Simulation summary

1. IrSb2 in Fm-3m: r²SCAN calculated energy gap 0.0 eV [measured: IrSb2 (P21/c): band gap = 0.98 eV (polycrystal, from high-temperature transport measurements)]